First-principles data

hybrid DFT (HSE06) run on ordered Mg0.5Cd0.5Se0.25S0.75 (Imm2) finished: volume per atom = 19.7 Å³ per atom
vdW-DF3-opt1 run on LaPtI (P-3m1) finished: volume per atom = 31.9 Å³ per atom
DFT (PBEsol) run on Pd4Ni (I4/mmm), -2% uniaxial strain along [110] finished: volume per atom = 13.7 Å³ per atom
DFT (r2SCAN) run on CuNb2Sb3 (P-4m2) finished: volume per atom = 19.8 Å³ per atom
HSE12 run on cupric molybdate-III, under biaxial strain of -3% in the (010) plane (remark: not the ground state) finished: volume per atom = 10.9 Å³ per atom; vs measured: unstrained CuMoO4 (P-1): volume = 11.13 Å³/atom (diffraction)
DFT (PBEsol) run on SnSi7 (Pmm2) finished: volume per atom = 21.6 Å³ per atom
HISS run on MnAl2 (P6/mmm) (remark: not the ground state) finished: volume per atom = 16.8 Å³ per atom
DFT (r2SCAN) run on NbRhCo2 (P4/mmm) finished: volume per atom = 12.7 Å³ per atom
DFT (r2SCAN) run on ordered Cs0.5K0.5ZnP (P-3m1) finished: volume per atom = 26.2 Å³ per atom
DFT (PBEsol) run on ordered PbSnSeTe0.5S0.5 (Cm), +0.8% axial strain in the [010] direction finished: volume per atom = 27.9 Å³ per atom
hybrid DFT (HSE06) run on MgAg2Al2 (C2/m), under biaxial strain of +3.6% in the (001) plane finished: volume per atom = 18.4 Å³ per atom
DFT-LDA run on CdAl4P4Te (R3m), +1% axial strain in the [11-20] direction finished: volume per atom = 22.2 Å³ per atom
DFT-LDA run on ZrIr2Zn (P4/mmm), +1.5% biaxial strain in the (110) plane finished: volume per atom = 15.1 Å³ per atom
DFT (r2SCAN) run on Mg2RuGa3 (R-3m) finished: volume per atom = 16.4 Å³ per atom
DFT-LDA run on KNaMg2P2 (P4mm) finished: volume per atom = 22.2 Å³ per atom
PET-OMat-S (machine-learned potential) run on ordered Sr2.5Ca0.5Ag2In (C2/m) finished: volume per atom = 30.8 Å³ per atom
DFT (PBEsol) run on Ag3Co3SeS5 (Cm) finished: volume per atom = 17.0 Å³ per atom
DFT (r2SCAN) run on ordered Mg0.5Zn0.5Se (P-4m2), under biaxial strain of +2.25% in the (001) plane finished: volume per atom = 24.8 Å³ per atom
hybrid DFT (HSE06) run on ordered Mg0.5Cd0.5S0.5Te0.5 (P3m1) finished: volume per atom = 29.1 Å³ per atom
OFR2 run on Mn8CN (Fm-3m) finished: volume per atom = 11.4 Å³ per atom
DFT-LDA run on PdSiS3 (C2/m), -2.25% axial strain in the [010] direction finished: volume per atom = 19.2 Å³ per atom
mBEEF run on TaTiW6 (P4/mmm) finished: volume per atom = 15.6 Å³ per atom
DFT (r2SCAN) run on GeNb3C3Sn (R3m) finished: volume per atom = 16.4 Å³ per atom
DFT-LDA run on ordered GaP0.25Sb0.75 (R3m) finished: volume per atom = 25.7 Å³ per atom